At the PBEsol level, Sb substituting for Ru in RuO2 (P42/mnm) (1 in 8) shows a unit cell dimension a of 4.497 Å, a cell parameter along the c axis of 3.119 Å, a mean distance between the dopant and its 6 nearest neighbours of 2.018 Å and a lattice volume change on a per-atom basis of 2.210 %.

At the vdW-DF-C09 level, a neutral Al-on-In antisite (site 1 of 3) in In3AlO6 (R3) (40-atom cell, from the pure elements) (remark: doubtful: it includes the strain energy of another functional's geometry) shows a defect formation energy of -3.06 eV.

According to RPBE, a Ge atom occupying an Al lattice site (4-fold site) in rhombohedral RuCoAl₄ (R3̄m, #166) (Ge doping level: 25%) has an average DOS within approximately ±0.4 eV of the Fermi level of 0.522 states/eV per atom.

At the vdW-DF2 level, monoclinic TaW₇N₈ (Pm, #6) shows an average DOS within approximately ±0.4 eV of the Fermi level of 0.484 states/eV per atom.

In experiments on bulk RbBr (rocksalt, Fm-3m), the band gap is 7.4 eV. According to PBEsol, rocksalt RbBr (001) (6.8 Å slab) has a computed minimum direct energy gap of 4.335 eV.

At the MACE-MPA-0 (machine-learned potential) level, InGa3Al2As2Sb4 (C2) (remark: doubtful: the cell and its end members may not have kept one structure) shows a mixing energy relative to In₂AlAsSb₂ and Ga₂AlAsSb₂ in the F222 structure of 3.386 meV/atom.

At the PBE+D3(BJ) level, monoclinic PdTa₂S₄Se₂ (C2/m, #12) shows a unit cell dimension a of 11.80 Å, a b of 3.268 Å, a cell parameter along the c axis of 9.989 Å, a crystal density of 7.136 g/cc, an average nearest-neighbor distance ⟨dNN⟩ of 2.439 Å and a lattice parameter β (conventional cell) of 114.3 °.

According to LAK, tetragonal Li₄NF (001) (I4₁/a, #88) (9.8 Å slab) has an electron affinity χ of 1.63 eV.

Experiment gives CaRh2O4 (Pnma) a volume of 10.48 Å³/atom (diffraction). According to SevenNet-0 (machine-learned potential), cubic CaRh₂O₄ (Fd3̄m, #227) has a mean atomic volume of 12.9 Å³/atom.

At the MS2 level, the (010) surface of Ga2AlP3 (Imm2) (17.5 Å film) (remark: doubtful: it includes the strain energy of another functional's geometry) shows an E_surf of 0.87 J m-2.

At the r²SCAN level, a film with its surfaces parallel to the (110) planes of InSb (~12 Å thick, outermost Sb replaced by P) shows an electron affinity χ of 4.53 eV.

At the LDA level, tetragonal SnO₂ (100) (P4₂/nmc, #137) (14.4 Å slab) (remark: doubtful: it includes the strain energy of another functional's geometry) shows an E_surf of 1.28 J m-2.

According to PET-MAD-S 1.6 (machine-learned potential), the (110) surface of Ta2CuAl (Pmmm) (9.3 Å film) has an E_surf of 2.25 J m-2.

At the PBE level, a film with its surfaces parallel to the (100) planes of W₂Mo₃ (~13 Å thick ({211} of the parent cubic lattice), outermost Mo replaced by Nb) shows an average DOS within approximately ±0.2 eV of the Fermi level of 0.715 states/eV per atom.

According to PBE, the (001) surface of HfNb2CN2 (Immm) (14.1 Å film) (remark: doubtful: it includes the strain energy of another functional's geometry) has an E_surf of 1.98 J m-2.

When Cd0.5Zn0.5S0.5Se0.5 (wurtzite, P63mc) is measured, the band gap is 2.43 eV (film, 300 K, optical transmission). According to PBEsol, trigonal CdZnSSe (P3m1, #156) has a computed Eg of 1.13 eV.

At the PET-MAD-S 1.6 (machine-learned potential) level, a Lu atom occupying an Y lattice site in monoclinic YGe₃ (C2/c, #15) (site fraction 1/8) shows a substitution energy E_sub of 0.28 eV.

According to PBE, rhombohedral Fe₃Co₂ (0001) (R3̄m, #166) (12.3 Å slab) has an average DOS within approximately ±0.2 eV of the Fermi level of 0.807 states/eV per atom, an electron spin polarization in an energy window around EF of -60.09 % and a maximum local spin moment of 2.659 Bohr magnetons.

According to PET-OMat-S (machine-learned potential), monoclinic W₅Mo₂ (C2/m, #12) has an E_f of -0.01 eV per atom.

According to r²SCAN, trigonal Ga₅AlAs₆ (P3m1, #156) has a unit cell dimension a of 3.994 Å and a cell parameter along the c axis of 19.77 Å.

At the PBEsol level, trigonal FeCoNi (112̄0) (P3m1, #156) (6.1 Å slab) shows a net magnetization of 1.70 μB/atom.

At the PBEsol level, a Ni atom occupying a Li lattice site (next to 1 Co, 3 Cu and 4 Li) in rhombohedral Li₄CoCuIn₂ (R3m, #160) (site fraction 1/16) shows an average DOS within approximately ±0.4 eV of the Fermi level of 0.539 states/eV per atom and an electron spin polarization in an energy window around EF of -2.60 %.

At the PBEsol level, a sheet of HfSn2Te5Se (remark: doubtful) shows an electron work function of 5.28 eV.

At the LAK level, P substituting for N (next to 3 Ti and 3 Zr) in HfZrTiN3 (P3m1) (1 in 12) shows an average DOS within approximately ±0.4 eV of the Fermi level of 0.331 states/eV per atom.